PBEsol run on WZnAl2 [I4/mmm, #139] finished: N(E) within ~0.2 eV of E_F = 0.084 states/eV per atom, Voigt–Reuss–Hill shear modulus = 115.6 GPa, VRH-averaged elastic modulus E = 280.5 GPa, elastic tensor component C11 = 276.1 GPa, elastic tensor component C12 = 145.2 GPa, elastic tensor component C13 = 69.39 GPa
PBEsol run on trigonal BaSi2 [P-3m1, #164], uniaxial [11-20] strain of -2.4% finished: N(E) within ~0.2 eV of E_F = 0.353 states/eV per atom, ⟨v_F⟩ = 5.905 10⁵ m/s, free-carrier plasma energy averaged over all directions = 4.016 eV, product of resistivity and electron mean free path, averaged over directions = 21.05 10⁻¹⁶ Ω m², strain energy = 4.428 meV/atom, uniaxial stress σ (positive in tension) = -2.390 GPa
rigid-ion Morse (force field) run on SrZnO2 [R-3m] (remark: doubtful: it relaxed to a cell whose proportions differ from the given one's by over 8%) finished: wavenumber of the lowest-lying optical phonon at the Brillouin zone centre (negative if imaginary) = -81.77 cm⁻¹
PBEsol run on SrSiF6 [R-3] (remark: without LO-TO splitting) finished: highest Γ-point phonon frequency = 696 cm⁻¹
SCAN0 run on zircon-type YVO4 finished: computed band gap = 5.5 eV [experiment: band gap = 3.5 eV (host of activated phosphor)]
r2SCAN run on NaLiCdTiO4 [I-4, #82], -3% (001) biaxial strain finished: wavenumber of the lowest-lying optical phonon at the Brillouin zone centre (negative if imaginary) = 131.3 cm⁻¹, ε_∞ (isotropic average) = 3.377, static refractive index n(0) averaged over directions = 1.838, Δn (n_e − n_o) = 0.088
PBEsol run on Rb2AsBr5 [I4mm, #107] finished: computed band gap = 2.5 eV
PET-MAD-S 1.6 (machine-learned potential) run on β-WB [Cmcm, #63], uniaxial [001] strain of +1% finished: mean atomic volume = 10 Å³/atom [experiment: unstrained WB (I41/amd): volume = 10.27 Å³/atom (diffraction)]
HSE06 run on RbScTe2 [P63/mmc, #194], +0.8% (0001) biaxial strain finished: computed band gap = 1.7 eV
PBEsol run on YAlCO [P63mc] finished: wavenumber of the lowest-lying optical phonon at the Brillouin zone centre (negative if imaginary) = 101.5 cm⁻¹, ε_∞ (isotropic average) = 7.553, isotropic average of the lattice thermal conductivity tensor at room temperature = 20.86 W/mK, 300 K lattice thermal conductivity (LTC) transverse to the c axis = 21.18 W/mK, κ_l,avg (300 K, no isotope scattering) = 20.87 W/mK, static refractive index n(0) averaged over directions = 2.748
HSE06 run on Ag3SbO4 [P-43n, #218] (remark: without LO-TO splitting) finished: highest Γ-point phonon frequency = 711 cm⁻¹
PBEsol run on NaZn2GaO4 [I-42m, #121], biaxially strained by +2% in the (110) plane, cell otherwise fixed finished: strain energy = 7.473 meV/atom, ⟨σ_∥⟩ (tension positive) = 4.713 GPa
HSE06 run on Li3CaRu2Ga6 [R3m, #160] finished: computed band gap = 0.0 eV
PET-MAD-S 1.6 (machine-learned potential) run on Hf2ZrGa3Al6 [Fmmm, #69], -0.8% (001) biaxial strain (remark: without LO-TO splitting) finished: highest Γ-point phonon frequency = 326 cm⁻¹
PBEsol run on LaIrAl6 [P4/mmm, #123] finished: elastic tensor component C33 = 158.2 GPa, elastic tensor component C44 = 54.79 GPa, Voigt-Reuss-Hill Poisson ratio ν_VRH = 0.268, polycrystalline longitudinal sound velocity = 5.586 km/s, transverse wave speed c_T in a polycrystalline solid = 3.145 km/s, Debye temperature from elastic constants = 389.5 K
HSE06 run on Pd2InSn [P4/mmm, #123] finished: mean atomic volume = 18 Å³/atom
r2SCAN+SOC run on AuMg4 [I4/mmm, #139] finished: N(E) within ~0.2 eV of E_F = 0.327 states/eV per atom
rVV10 run on GeSb2SeTe3 [R3m, #160] finished: wavenumber of the lowest-lying optical phonon at the Brillouin zone centre (negative if imaginary) = 32.93 cm⁻¹
r2SCAN run on Li2SiS3 [Cc, #9] finished: average electron effective mass = 0.48 m_e
PBEsol run on NaCuC2 [P4/mmm, #123] finished: mean atomic volume = 17 Å³/atom
TASK run on Mg2HgSTe2 [Imm2] finished: average electron effective mass = 0.27 m_e
r2SCAN run on Na2BiSbSe4 [P2/m, #10] finished: mean atomic volume = 26 Å³/atom
HSE06 run on BaPdAlSi2 [I4mm, #107] finished: wavenumber of the lowest-lying optical phonon at the Brillouin zone centre (negative if imaginary) = 82.39 cm⁻¹
PBEsol run on HfHgTe2 [P3m1] finished: computed band gap = 0.0 eV
SevenNet-l3i5 (machine-learned potential) run on Sr2CuO2F2 [I4/mmm, #139] (remark: without LO-TO splitting) finished: highest Γ-point phonon frequency = 572 cm⁻¹
r2SCAN run on Ti4TaCo3 [P4/mmm, #123] finished: N(E) within ~0.2 eV of E_F = 0.984 states/eV per atom
r2SCAN run on Al3GaC2O2 [Fmm2, #42] finished: E_form = -1.3 eV/atom
r2SCAN+D4 run on MgZn3Se4 [P-43m], on the lattice of MgZn3S4 (remark: without LO-TO splitting) finished: highest Γ-point phonon frequency = 381 cm⁻¹
PBEsol run on CsK3Pb4O6 [R3, #146] finished: E_form = -1.3 eV/atom
r2SCAN+D3(BJ) run on Mo2SSe2Te [R3m, #160], -2.4% (0001) biaxial strain finished: lattice parameter a = 3.245 Å, c-axis length = 39.69 Å, calculated density = 7.013 g/cm^3, mean nearest-neighbour (NN) spacing = 2.506 Å, shortest S nearest-neighbour distance = 2.409 Å, maximum first-shell S–neighbour separation r_max = 2.409 Å
HISS run on As2O2Te [I4/mmm, #139] finished: mean atomic volume = 15 Å³/atom
PET-MAD-S 1.6 (machine-learned potential) run on CdBe4Te5 [I-4m2] finished: E_form = -0.5 eV/atom